DFT results

Bi5Sb3 (R3m), under 3 GPa / DFT (LDA) / calculated band gap: 0.00 eV
InAgCs2I6 double perovskite / PET-MAD-S 1.6+D3(BJ) (machine-learned potential) / volume: 40.7 Å³ per atom
Hg3Rb5 (P3m1), at the lattice parameters of Rb5Ag3 / RPBE / density of states within about 0.2 eV of the Fermi level: 0.641 states/eV per atom
Ni3PtSi4 (Pm) / DFT-PBE / density of states within about 0.2 eV of the Fermi level: 0.288 states/eV per atom
HfGeN2 (P4/mmm) / MACE-MPA-0 (machine-learned potential) / shear modulus (Hill average): 51.61 GPa / Young's modulus (Hill average): 140.1 GPa / elastic constant C11: 326.9 GPa / elastic constant C12: 91.59 GPa / elastic constant C13: 96.47 GPa / elastic constant C33: 255.9 GPa
WMoS2Se2 (Cm) / PBE0@PBE / calculated band gap: 1.85 eV [observed: WMoS2Se2 (alloy, P63/mmc): optical gap = 1.74 eV (nanostructure, UV-Vis absorbance)]
GeSiN2O (P21), -0.75% biaxial strain in the (100) plane / DFT-r2SCAN / calculated smallest direct gap: 4.584 eV
MgSO4 (I-4) / PET-OMat-S (machine-learned potential) / volume: 17.9 Å³ per atom [observed: MgSO4 (Pnma): volume = 11.39 Å³/atom (300 K, diffraction)]
CuLi3F6 (P21/c) / DFT-PBE / energy of formation: -2.33 eV per atom
CoMn4Li7O12 (C2) / PET-OMat-S (machine-learned potential) (remark: not the ground state) / volume: 8.8 Å³ per atom
RhSr2O4 (I4/mmm) / DFT-PBEsol / density of states within about 0.2 eV of the Fermi level: 0.477 states/eV per atom / spin polarisation near the Fermi level: -36.82 % / largest spin moment on one atom: 0.639 μB
MnCd2O4 (Fmmm) / DFT (LDA) / volume: 11.0 Å³ per atom
Al4Cu2Ni3Ru (P3m1) / DFT-PBEsol / density of states within about 0.2 eV of the Fermi level: 0.491 states/eV per atom
Ti3SrBa2O9 (Pm), (001) plane strained biaxially by +2.4%, remaining dimensions unchanged / DFT-r2SCAN (remark: doubtful) / hole mass (harmonic mean over directions): 1.294 m_e
Sb4S3Se3 (P21/m) / PBE+D3(BJ) / volume: 24.9 Å³ per atom
MgAg2SiO4 (P-3m1) / DFT-PBE / density of states within about 0.2 eV of the Fermi level: 0.421 states/eV per atom
SiSn (Cm) / DFT-r2SCAN / density: 4.533 g/cm³ / mean distance to the nearest neighbour: 2.493 Å / lattice constant a: 14.04 Å / lattice constant b: 4.210 Å / lattice constant c: 6.021 Å / β of the conventional cell: 115.0 °
GeSi5N8 (I-4), (001) plane strained biaxially by +1.6%, remaining dimensions unchanged / DFT-PBEsol (remark: doubtful) / hole mass (harmonic mean over directions): 1.305 m_e
WReS4 (P-6m2), at the lattice parameters of TaWS4 / DFT (LDA) / density of states within about 0.2 eV of the Fermi level: 0.548 states/eV per atom / spin polarisation near the Fermi level: 5.11 % / largest spin moment on one atom: 0.299 μB
AlGaO3 (R3c), (0001) plane strained biaxially by -0.8% / DFT-PBE / hole mass (harmonic mean over directions): 1.484 m_e / energy relative to the unstrained cell: 2.067 meV/atom / mean in-plane stress, positive in tension: -4.077 GPa
AgSbO2 (P4mm) / PBE+D3(BJ) / energy of formation: -0.64 eV per atom
cubic ZnSe, (001) plane strained biaxially by -0.5% / Stillinger-Weber (force field) / energy relative to the unstrained cell: 0.323 meV/atom / mean in-plane stress, positive in tension: -0.454 GPa
HfPtS4 (P2/m) / PBE+D3(BJ) / mean electron mass: 0.46 electron masses
VN (P-6m2), at the lattice parameters of TaN / DFT-r2SCAN / density of states at the Fermi level: 0.122 states/eV per atom